DFT results

formula; symmetry; case; method; remark; result; measured
Zr2TiVC4; R3m; -; r²SCAN; -; electronic density of states near the Fermi level (within about 0.4 eV) 0.269 states/eV per atom; -
Ge7C; Pm; Al(Ge) defect (site 3 of 7), 1 in 28; r²SCAN; -; electronic density of states near the Fermi level (within about 0.4 eV) 0.111 states/eV per atom; -
Y2Sc2CdIn11; I4mm; middle pair; r²SCAN; -; electronic density of states near the Fermi level (within about 0.4 eV) 0.399 states/eV per atom; -
A15 Nb3Pt; -; -; OFR2; doubtful: the average over energy may be far from the value at the Fermi level itself, and can even change the other way; electronic density of states near the Fermi level (within about 0.4 eV) 1.096 states/eV per atom; -
Si5C; P-4m2; -; LDA; -; electronic density of states near the Fermi level (within about 0.4 eV) 0.059 states/eV per atom; -
Co2AlGe; P4/mmm; -; LDA; -; electronic density of states near the Fermi level (within about 0.4 eV) 0.540 states/eV per atom; -
Mg3In2Sn3; P-1; Al(In) defect, 1 in 8; HSE06; doubtful: this method may have relaxed the cell to another structure than the given one; electronic density of states near the Fermi level (within about 0.4 eV) 0.355 states/eV per atom; -
FeCo3Ga4; P4/mmm; Al(Ga) defect (next to 4 Co and 4 Fe), 12.5% Al; r²SCAN+rVV10; doubtful: it relaxed to a cell whose proportions differ from the given one's by over 8%; "electronic density of states near the Fermi level (within about 0.4 eV) 0.471 states/eV per atom; spin polarization near the Fermi level -11.62 %; total spin magnetic moment of the cell 5.793 μ_B; largest on-site spin moment 2.572 μ_B"; -
LaIrAl2; R3m; Co(Ir) defect, 1 in 16; PBEsol; -; electronic density of states near the Fermi level (within about 0.4 eV) 0.669 states/eV per atom; -
Hf2Pd9Bi; P4/mmm; V(Pd)⁰ defect (site 3 of 4), 24-atom cell; r²SCAN; -; electronic density of states near the Fermi level (within about 0.4 eV) 0.346 states/eV per atom; -
L12 MnNi3; -; Ti(Ni) defect, 1 in 24; PBEsol; -; "electronic density of states near the Fermi level (within about 0.4 eV) 1.029 states/eV per atom; spin polarization near the Fermi level 14.56 %; total spin magnetic moment of the cell 35.67 μ_B; largest on-site spin moment 3.102 μ_B"; -
cubic niobium monocarbide; -; W(Nb) defect, 1 in 16; HSE06; -; electronic density of states near the Fermi level (within about 0.4 eV) 0.287 states/eV per atom; -
α-Sr2VO4; -; -; MS-B86bl; -; "electronic density of states near the Fermi level (within about 0.4 eV) 0.265 states/eV per atom; spin polarization near the Fermi level 94.44 %; largest on-site spin moment 0.998 μ_B"; -
CuSn2Sb3; Cc; -; r²SCAN; -; electronic density of states near the Fermi level (within about 0.4 eV) 0.119 states/eV per atom; -
A15 Mo3Sn; Pm-3n; Cr(Mo) defect, 1 in 24; r²SCAN; -; electronic density of states near the Fermi level (within about 0.4 eV) 0.571 states/eV per atom; -
Ba2Mg4In3Ga; C222; Ag substituting for In (5-fold site), 1 in 9; SOGGA; -; electronic density of states near the Fermi level (within about 0.4 eV) 0.613 states/eV per atom; -
TiMo2TaSe8; Pmm2; -; MS-PBEl; -; electronic density of states near the Fermi level (within about 0.4 eV) 0.552 states/eV per atom; -
TiPt4S3Se7; P3m1; -; rVV10; doubtful: the average over energy may be far from the value at the Fermi level itself, and can even change the other way; electronic density of states near the Fermi level (within about 0.4 eV) 0.323 states/eV per atom; -
Hf2IrAl3; R-3m; -; HSE06; -; electronic density of states near the Fermi level (within about 0.4 eV) 0.438 states/eV per atom; -
VCl2I; Amm2; Hf substituting for V, 1 in 8; rVV10; -; "electronic density of states near the Fermi level (within about 0.4 eV) 0.544 states/eV per atom; spin polarization near the Fermi level 90.43 %; total spin magnetic moment of the cell 15 μ_B; largest on-site spin moment 2.037 μ_B"; -
Pt3Al; I4/mcm; Ni(Pt) defect (site 1 of 2), 1 in 24; r²SCAN+rVV10; -; electronic density of states near the Fermi level (within about 0.4 eV) 0.522 states/eV per atom; -
Al4B4N7P; Pm; -; PBEsol; -; electronic density of states near the Fermi level (within about 0.4 eV) 0.101 states/eV per atom; -
Ca2Pd6Sn; P-3; neutral Pd vacancy, 27-atom cell; HSE06; -; electronic density of states near the Fermi level (within about 0.4 eV) 0.276 states/eV per atom; -
URhSn; P-62m; -; r²SCAN; -; "electronic density of states near the Fermi level (within about 0.4 eV) 0.875 states/eV per atom; spin polarization near the Fermi level 65.15 %; largest on-site spin moment 2.252 μ_B"; ordered moment 2.1 μB (for U, by neutron scattering)
Mn2Pt9Sn; P4/mmm; Sn(Mn)⁰ defect, 24-atom cell; r²SCAN; -; "electronic density of states near the Fermi level (within about 0.4 eV) 0.631 states/eV per atom; spin polarization near the Fermi level 15.91 %; total spin magnetic moment of the cell 14.96 μ_B; largest on-site spin moment 4.256 μ_B"; -
Hf6IrSb2; P31m; -; HSE06; -; electronic density of states near the Fermi level (within about 0.4 eV) 0.438 states/eV per atom; -
Ti2Rh9Cu; P4/mmm; -; r²SCAN+rVV10; -; electronic density of states near the Fermi level (within about 0.4 eV) 0.874 states/eV per atom; -
La6Ir2CoAu; R3; Pt substituting for Ir (next to 1 Co and 6 La), 1 in 6; r²SCAN+rVV10; -; electronic density of states near the Fermi level (within about 0.4 eV) 0.792 states/eV per atom; -
ScNiGa4; P21/m; Pb(Ga) defect (2-fold site), 1 in 16; r²SCAN+rVV10+SOC; -; electronic density of states near the Fermi level (within about 0.4 eV) 0.290 states/eV per atom; -
Bi3Se4; R-3m; -; r²SCAN+D3(BJ); -; electronic density of states near the Fermi level (within about 0.4 eV) 0.373 states/eV per atom; -
MgPtIn4; I4/mcm; -; HSE06; -; electronic density of states near the Fermi level (within about 0.4 eV) 0.333 states/eV per atom; -
VTa2NbC4; R-3m; W(Nb) defect, 1 in 4; SG4; -; electronic density of states near the Fermi level (within about 0.4 eV) 0.377 states/eV per atom; -